Simulation summary

Crystal; Space group; Method; Atomic volume [Å³ per atom]; lab value
AlAgNa; Cmcm, No. 63; r²SCAN; 22.1; -
Tl2TeO3; Pna21; r2SCAN+rVV10; 19.8; Tl2TeO3 (Pban): volume = 20.17 Å³/atom (298 K, diffraction)